{"compound": "Ga3P2Sb", "space_group": "I-4m2", "system": "neutral P vacancy, 30-atom cell, from the pure elements", "method": "PET-OMat-S (machine-learned potential)", "formation energy E_f [eV]": 2.9}
{"compound": "InTiF4", "space_group": "P-43m", "system": "neutral Ti-on-In antisite, 24-atom cell", "method": "GGA-PBEsol", "remark": "doubtful", "maximum local spin moment [Bohr magnetons]": 1.131}
{"compound": "orthorhombic NbWO4", "space_group": "Cmmm, orthorhombic", "system": "neutral Nb(W) center, 24-atom cell, from the pure elements", "method": "PET-OMAD-S (machine-learned potential)", "formation energy E_f [eV]": -2.0}
{"compound": "hexagonal TiSiC2 (10-10)", "space_group": "P63mc, hexagonal", "system": "13.8 Å film", "method": "GGA-PBE", "surface energy σ [J/m^2]": 1.7}
{"compound": "ZrPCl", "space_group": "P3m1", "system": "sheet, 2 layers", "method": "HSE06@PBE", "theoretical lowest direct bandgap [eV]": 2.144}
{"compound": "cubic Y3Au3Sb4", "space_group": "I-43d, cubic", "system": "neutral Au(Sb) center, 40-atom cell, from the pure elements", "method": "PET-OMat-S+D3(BJ) (machine-learned potential)", "formation energy E_f [eV]": 1.0}
{"compound": "hexagonal Sr2Ag2AsPb (11-20)", "space_group": "P-6m2, hexagonal", "system": "7.1 Å film", "method": "PBE+D3(BJ)", "electronic density of states near the Fermi level (within about 0.2 eV) [states/eV per atom]": 0.832}
{"compound": "monoclinic zirconium triselenide", "space_group": "P21/m, monoclinic", "experiment": "a = 5.411, b = 3.749, c = 9.44 Å (on the paper's own axes)", "method": "r2SCAN+D3(BJ)", "lattice parameter along the a axis [Å]": 5.426, "cell length b [Å]": 3.759, "lattice parameter c [Å]": 9.474, "density ρ [g/cm³]": 5.688, "mean nearest-neighbour (NN) spacing [Å]": 2.540, "β (conventional cell) [°]": 97.45}